First-principles data

* tetragonal Rh₂MoTi₃ (space group P4/mmm), Ti-site Zr (8-fold site), sublattice concentration 1/12: GGA-PBEsol lattice constant a 3.119 Å, lattice constant c 9.227 Å, mean distance from the doped site to its 8 nearest neighbours 2.708 Å, change in volume per atom 1.674 %
* orthorhombic Al₆Mn, Mn-site Mo, sublattice concentration 1/4: r2SCAN meta-GGA lattice constant a 7.535 Å, lattice constant b 6.464 Å, lattice constant c 8.829 Å, mean distance from the doped site to its 10 nearest neighbours 2.612 Å, change in volume per atom 2.770 %
* TbNi2Si2 (space group I4/mmm): GGA-PBEsol lattice constant a 3.914 Å, lattice constant c 9.441 Å; vs expt.: a = 3.952, c = 9.542 Å (diffraction)
* tetragonal ZnGeAs₂ (space group P4̄m2), Ge-site Al, sublattice concentration 1/8: r2SCAN meta-GGA lattice constant a 3.972 Å, lattice constant c 5.699 Å, mean distance from the doped site to its 4 nearest neighbours 2.466 Å, change in volume per atom -0.191 %
* Hf3Zr3CN3 (space group P1), Ti substituting for Zr (next to 2 C and 4 N), 1 in 9: r2SCAN meta-GGA lattice constant a 3.226 Å, lattice constant b 5.627 Å, mean distance from the doped site to its 6 nearest neighbours 2.309 Å, change in volume per atom -1.234 %
* Ni3C (space group R-3c), N substituting for C, 1 in 8: r2SCAN meta-GGA lattice constant a 4.555 Å, lattice constant c 12.81 Å, mean distance from the doped site to its 6 nearest neighbours 1.864 Å, change in volume per atom 0.108 %
* rhombohedral K₂B₂ZrO₆ (space group R3̄m): r2SCAN meta-GGA lattice constant a 5.297 Å, lattice constant c 17.45 Å; vs expt.: a = 5.283, c = 17.518 Å (diffraction structure determination)
* monoclinic CoTa₂Si₂ (space group C2/m): r2SCAN meta-GGA lattice constant a 9.603 Å, lattice constant b 3.660 Å, lattice constant c 9.021 Å
* tetragonal Al₃NiPt₂ (space group P4̄m2): r2SCAN meta-GGA lattice constant a 4.068 Å, lattice constant c 5.970 Å
* Pt (space group Fm-3m), Nb substituting for Pt, 6.25% Nb: r2SCAN meta-GGA lattice constant a 3.947 Å, mean distance from the doped site to its 12 nearest neighbours 2.765 Å, change in volume per atom 0.529 %
* orthorhombic Sn₄CuPd (space group Fmmm): GGA-PBEsol lattice constant a 9.286 Å, lattice constant b 9.292 Å, lattice constant c 11.59 Å
* Zr3Ti3CoSe2 (space group P-62m): r2SCAN meta-GGA lattice constant a 7.154 Å, lattice constant c 3.509 Å, density 6.771 g/cm³, mean distance to the nearest neighbour 2.631 Å, mean distance from Se to its 9 nearest neighbours 2.785 Å
* rhombohedral SrB₂PtO₆ (space group R3̄), B-site Ge, with 25% germanium: r2SCAN meta-GGA lattice constant a 5.004 Å, lattice constant c 16.69 Å, mean distance from the doped site to its 3 nearest neighbours 1.782 Å, change in volume per atom 4.643 %
* trigonal Al₂Ta₃Zr₃C₄ (space group P3m1), Al-site Zn (next to 6 Al, 3 Ta and 3 Zr), sublattice concentration 1/6: r2SCAN meta-GGA lattice constant a 3.218 Å, lattice constant c 19.30 Å, mean distance from the doped site to its 12 nearest neighbours 3.081 Å, change in volume per atom 0.065 %
* Ga3AlN2Sb2 (space group P1): r2SCAN meta-GGA lattice constant a 3.279 Å, lattice constant b 7.387 Å, lattice constant c 12.89 Å
* Mo2GaC (space group R3m), Mn substituting for Mo (site 1 of 2), 7.14% Mn: GGA-PBEsol lattice constant a 3.001 Å, lattice constant c 19.71 Å, mean distance from the doped site to its 3 nearest neighbours 1.998 Å, change in volume per atom -0.855 %
* galena (PbS) (space group Fm3̄m), Pb-site Ag, sublattice concentration 1/16: r2SCAN+rVV10 lattice constant a 5.894 Å, mean distance from the doped site to its 6 nearest neighbours 2.882 Å, change in volume per atom -2.661 %
* tetragonal Sn₃Gd (space group P4/mmm), Gd-site La, sublattice concentration 1/8: GGA-PBEsol lattice constant a 4.656 Å, lattice constant c 4.663 Å, mean distance from the doped site to its 12 nearest neighbours 3.328 Å, change in volume per atom 0.737 %
* WMo5Al2 (space group P-4m2), Mn substituting for W, 1 in 4: r2SCAN meta-GGA lattice constant a 4.930 Å, lattice constant c 4.940 Å, mean distance from the doped site to its 14 nearest neighbours 2.847 Å, change in volume per atom -1.033 %
* xifengite (Fe₅Si₃): GGA-PBEsol lattice constant a 6.612 Å, lattice constant c 4.620 Å; vs expt.: a = 6.73, c = 4.7 Å (D8_8)
* orthorhombic ZnCdSSe (space group Pmn2₁): HSE06 hybrid DFT lattice constant a 4.094 Å, lattice constant b 7.087 Å, lattice constant c 6.690 Å, density 4.941 g/cm³, mean distance to the nearest neighbour 2.426 Å, shortest distance between two atoms 2.340 Å
* PbGe4O9 (space group C2): r2SCAN meta-GGA lattice constant a 7.365 Å, lattice constant b 11.50 Å, lattice constant c 4.662 Å; vs expt.: a = 7.328, b = 11.447 Å (diffraction structure determination, on the paper's own axes)
* Al3B2As5 (space group R3m): r2SCAN meta-GGA lattice constant a 3.766 Å, lattice constant c 47.05 Å
* orthorhombic BaSi₂ (space group Pnma), Si-site F (site 2 of 3), sublattice concentration 1/16: HSE06 hybrid DFT lattice constant a 9.154 Å, lattice constant b 6.729 Å, lattice constant c 11.43 Å, mean distance from the doped site to its 3 nearest neighbours 2.574 Å, change in volume per atom 0.437 %
* orthorhombic PdZrSi (space group Pnma), Si-site Zn, with 25% zinc: r2SCAN meta-GGA lattice constant a 6.661 Å, lattice constant b 3.874 Å, lattice constant c 7.706 Å, mean distance from the doped site to its 9 nearest neighbours 2.710 Å, change in volume per atom 0.950 %
* TaW2S4Se2, V substituting for Ta in a sheet, 1 in 5: GGA-PBEsol lattice constant a 3.238 Å, lattice constant b 16.85 Å, height between the outermost atoms 3.288 Å, mean distance from the doped site to its 6 nearest neighbours 2.417 Å, change in area per atom -0.678 %
* MnCu6Ga (space group Amm2), Cd substituting for Ga, 1 in 4: GGA-PBEsol lattice constant a 4.227 Å, lattice constant b 5.146 Å, lattice constant c 8.917 Å, mean distance from the doped site to its 12 nearest neighbours 2.635 Å, change in volume per atom 1.418 %
* rhombohedral In₃Te₄ (space group R3̄m), In-site Li (site 1 of 2), sublattice concentration 1/12: r2SCAN+rVV10 lattice constant a 4.256 Å, lattice constant c 40.93 Å, mean distance from the doped site to its 6 nearest neighbours 3.000 Å, change in volume per atom -1.102 %
* Ba2CaAl2P4 (space group C2/m), Sr substituting for Ba, 8.33% Sr: HSE06 hybrid DFT lattice constant a 15.62 Å, lattice constant b 4.016 Å, lattice constant c 7.577 Å, mean distance from the doped site to its 14 nearest neighbours 3.571 Å, change in volume per atom -0.512 %
* YNi3Ga2 (space group P6/mmm), Ca substituting for Y (6-fold site), 1 in 6: r2SCAN meta-GGA lattice constant a 8.896 Å, lattice constant c 3.858 Å, mean distance from the doped site to its 6 nearest neighbours 2.797 Å, change in volume per atom 0.166 %
* ilmenite SnCdO₃, Cd-site Re, sublattice concentration 1/8: r2SCAN meta-GGA lattice constant a 5.514 Å, lattice constant c 14.84 Å, mean distance from the doped site to its 6 nearest neighbours 2.088 Å, change in volume per atom 0.187 %
* triclinic Ga₂Al₂SeTe₅ (space group P1): GGA-PBEsol lattice constant a 4.085 Å, lattice constant b 7.130 Å, lattice constant c 11.05 Å, density 5.061 g/cm³, mean distance to the nearest neighbour 2.556 Å, mean distance from Se to its 3 nearest neighbours 2.488 Å